Calculations on CdZnGa₃As₃S₂ (Cmc2₁) with r2SCAN yield a mean atomic volume of 22.6 A^3/atom.

Calculations on Ti4MoAl (P3m1) with r2SCAN yield a mean atomic volume of 16.5 A^3/atom.

With r2SCAN, we obtain for Ti₄NbCN₄ (R3m) a mean atomic volume of 9.9 A^3/atom.

With r2SCAN, we obtain for RbPt₂Cd₃ (Cmcm) a mean atomic volume of 24.5 A^3/atom.

With r2SCAN, we obtain for cubic boron phosphide a mean atomic volume of 11.7 A^3/atom. Measurements on BP (F-43m) find a volume of 11.68 Å³/atom (diffraction).

Calculations on Zr₂Co₂SnTe (I4̄2d) with r²SCAN+rVV10 yield a mean atomic volume of 18.5 A^3/atom.

With r2SCAN, we obtain for silicon nitride (R3c) a mean atomic volume of 10.3 A^3/atom. Measurements on Si3N4 (P63/m) find a volume of 10.39 Å³/atom (150 K, diffraction).

With r2SCAN, we obtain for CuNi₆O₁₂ (Imm2) a mean atomic volume of 9.9 A^3/atom.

Calculations on MgSc(CN₂)N (P2₁/m) with r2SCAN yield a mean atomic volume of 11.1 A^3/atom.

With r²SCANh, we obtain for Ge₂WO₆ (Cc) a mean atomic volume of 12.2 A^3/atom.

With r2SCAN, we obtain for Li4CuAl4Si3 (P-43m) a mean atomic volume of 17.0 A^3/atom.

Calculations on 2H-barium nickelate with HSE06 yield a mean atomic volume of 13.2 A^3/atom. Experimentally, it has a volume of 13.20 Å³/atom (diffraction).

Calculations on YTiOF₅ (I4mm) with r2SCAN yield a mean atomic volume of 17.2 A^3/atom.

Calculations on ordered Hf₀.₅Ti₀.₅O₂ (I4₁md) with PBE0 yield a mean atomic volume of 11.4 A^3/atom.

With r2SCAN, we obtain for Li₂NiIn₂O₅ (C2/c) a mean atomic volume of 10.3 A^3/atom.

Calculations on sodium hexafluorovanadate(III) (Ia3̄) with HSE06 yield a mean atomic volume of 13.5 A^3/atom. In the lab, Na3VF6 (P21/c) shows a volume of 12.56 Å³/atom (diffraction).

With r²SCAN+U, we obtain for Ni(NO3)2 (Pa-3) a mean atomic volume of 11.3 A^3/atom. Experiment gives it a volume of 10.85 Å³/atom (diffraction).

Calculations on NiAs-type IrSb with r2SCAN yield a mean atomic volume of 19.5 A^3/atom.

With vdW-DF3-opt2, we obtain for Rb₄Pd₂PoSe₂S (Pmm2) a mean atomic volume of 30.0 A^3/atom.

Calculations on BaAgCuSiTe4 (Cc) with r2SCAN yield a mean atomic volume of 31.9 A^3/atom.

With r2SCAN, we obtain for Bi₂CdSe₄ (Fd3̄m) a mean atomic volume of 30.5 A^3/atom.

With r2SCAN, we obtain for Y₃AlO₆ (Cmc2₁) a mean atomic volume of 13.0 A^3/atom.

With r²SCAN+rVV10, we obtain for NiS2 (P-3m1) a mean atomic volume of 15.6 A^3/atom. In experiments on NiS2 (Pa-3), the volume is 15.32 Å³/atom (295 K, diffraction).

With r2SCAN, we obtain for Ba₂SiAs₄ (I4̄2d) a mean atomic volume of 29.1 A^3/atom.